compound & space group & case & theory & remark & result & observed \\
\hline
Ta2O5 & C2/m & - & DFT-HSE06 & - & onset of strong absorption (10 per μm) 5.222 eV; reflectance at 589 nm 8.608 %; refractive index at 589 nm 1.830; extinction coefficient at 589 nm 0.000; refractive index at 193 nm 2.079 & Ta2O5 (phase not stated): refractive index 2.27 (at 488 nm) \\
MnCo$_4$Ga$_3$ & Pmmm & - & DFT-r2SCAN & doubtful & lattice constant a 2.946 Å; lattice constant b 3.998 Å; lattice constant c 7.983 Å; density 8.828 g/cm³; mean distance to the nearest neighbour 2.450 Å & - \\
LiAgHgSnS3Te & Cm & - & DFT-HSE06 & doubtful: it includes the strain energy of another functional's geometry & energy relative to the P1 order 42.44 meV/atom & - \\
Fe$_3$Pt$_8$ & C2/m & - & SevenNet-l3i5 (machine-learned potential) & - & formation energy -0.14 eV/atom & - \\
zircon-type hafnium(IV) silicate & - & +1% strain applied along the [001] axis & DFT-HSE06 & - & calculated smallest direct gap 7.652 eV; energy relative to the unstrained cell 1.296 meV/atom; uniaxial stress, positive in tension 4.040 GPa & - \\
tantalum(IV) selenide (TaSe$_2$) & R$\bar{3}$m & +2.4% strain applied along the [1$\bar{1}$00] axis & HSE06+D3(BJ) & - & calculated band gap 0.00 eV & unstrained TaSe2 (P63/mmc): band gap 0 eV (a metal, no gap) \\
HfMo$_3$C$_2$N$_2$ & C2/m & - & DFT-r2SCAN & - & formation energy -0.50 eV/atom & - \\
carbon dioxide (CO$_2$) & C2/c & - & SevenNet-l3i5+D3(BJ) (machine-learned potential) & - & volume 16.1 Å³/atom & CO2 (Pa-3): volume 14.82 Å³/atom (150 K, diffraction) \\
PtHgF6 & R-3 & +0.8% uniaxial strain along [0001] & DFT-HSE06 & - & calculated smallest direct gap 3.673 eV; energy relative to the unstrained cell 0.269 meV/atom; uniaxial stress, positive in tension 0.217 GPa & - \\
Ta$_2$PtAl$_3$ & R$\bar{3}$m & - & DFT-r2SCAN & - & density of states within about 0.2 eV of the Fermi level 0.380 states/eV per atom & - \\
rhombohedral lead(II) zirconate & R3c & - & WC & - & volume 14.2 Å³/atom & PbZrO3 (Pbam): volume 14.25 Å³/atom (300 K, diffraction) \\
hexagonal La2O2S & P-3m1 & -1% uniaxial strain along [1-100] & DFT-HSE06 & - & calculated smallest direct gap 4.376 eV & - \\
C$_{12}$H$_{11}$Cl$_3$CoN$_6$ & P$\bar{1}$ & at 0.5 GPa & optB86b-vdW & - & largest spin moment on one atom 2.406 μB & - \\
UCoSb & F-43m & - & BEEF-vdW & doubtful & elastic Debye temperature 242.1 K & - \\
IrGe$_4$ & P3$_1$21 & - & DFT-PBEsol & - & volume 17.3 Å³/atom & - \\
La$_4$PTe$_2$O & P2/m & - & BEEF-vdW & - & calculated band gap 0.00 eV & - \\